## ZrTiSi2 (space group P21/m)
LAK results
DOS within ~0.2 eV of E_F: 0.246 states/eV per atom

## Mg3Cd3Cu2O8 (space group Pmm2)
SevenNet-l3i5 (machine-learned potential) results
V/N: 11.3 A^3/atom

## hexagonal Ba2Mn2Sb2O (space group No. 194), +1% biaxial strain in the (0001) plane
MACE-MPA-0 (machine-learned potential) results
V/N: 29.2 A^3/atom
experiment: unstrained Ba2Mn2Sb2O (P63/mmc): volume 27.50 Å³/atom (diffraction)

## trigonal PbSbAsO6 (space group No. 149), +2.4% biaxial strain in the (0001) plane
DFT (LDA) results
strain-induced change in total energy: 14.18 meV/atom
mean in-plane stress (negative in compression): 7.149 GPa

## monoclinic K2Pb2Se5 (space group No. 15)
PET-OMat-S (machine-learned potential) results
wavenumber of the lowest-lying optical phonon at the Brillouin zone centre (negative if imaginary): 18.63 1/cm

## monoclinic ordered Sc0.75Al0.25N (space group No. 12)
DFT-PBE results
minimum distance from Al to its nearest neighbors: 2.136 Å
maximum first-shell bond length around aluminum: 2.186 Å

## orthorhombic ordered Hf0.25Ti0.75N (space group No. 65), +3% biaxial strain in the (100) plane, other dimensions held
DFT-r2SCAN results
DOS within ~0.2 eV of E_F: 0.439 states/eV per atom
strain-induced change in total energy: 35.61 meV/atom
mean in-plane stress (negative in compression): 18.00 GPa

## alpha-Sn (space group Fd-3m)
DFT-PBEsol results
remark: without LO-TO splitting
maximum zone-center phonon frequency (no LO-TO splitting): 183 1/cm
experiment: Sn (diamond cubic (alpha-Sn), Fd-3m): highest zone-centre phonon 198 cm⁻¹ (film, 300 K, Raman spectroscopy)

## rhombohedral Mg2SnGeO6 (space group No. 146)
DFT-PBEsol results
heat of formation: -2.22 eV per atom

## monoclinic Ga3AlP3As (space group No. 8)
GLLB-SC results
theoretical band gap: 2.39 eV

## sudburyite (PdSb)
DFT-PBE results
density: 8.967 g cm⁻³
mean NN distance: 2.782 Å
lattice constant a: 4.141 Å
lattice parameter c: 5.690 Å
⟨d_NN⟩ (Pd site, 8-fold coordination): 2.798 Å
experiment: density 9.41 g/cm³ (sudburyite, calculated from X-ray cell), a = 4.07, c = 5.582 Å (NiAs type)

## trigonal Se (space group No. 154), -0.8% biaxial strain in the (10-10) plane
PBEsol+D3(BJ) results
remark: without LO-TO splitting
maximum zone-center phonon frequency (no LO-TO splitting): 199 1/cm
experiment: unstrained Se (trigonal selenium, P3121): highest zone-centre phonon 237 cm⁻¹ (single crystal, A1, Raman)

## trigonal ordered Ge0.25Si0.75 (space group No. 156)
DFT-r2SCAN results
V/N: 20.7 A^3/atom

## monoclinic PbSi5N8 (space group No. 6)
GFN1-xTB (tight binding) results
V/N: 12.3 A^3/atom

## L12-ordered Fe3Pd
DFT-PBEsol results
V/N: 12.3 A^3/atom
experiment: volume 13.91 Å³/atom (diffraction)

## trigonal Co2NBr (space group No. 156)
DFT-PBEsol results
remark: doubtful
lattice constant a: 3.205 Å
lattice parameter c: 6.008 Å
density: 6.580 g cm⁻³
mean NN distance: 1.950 Å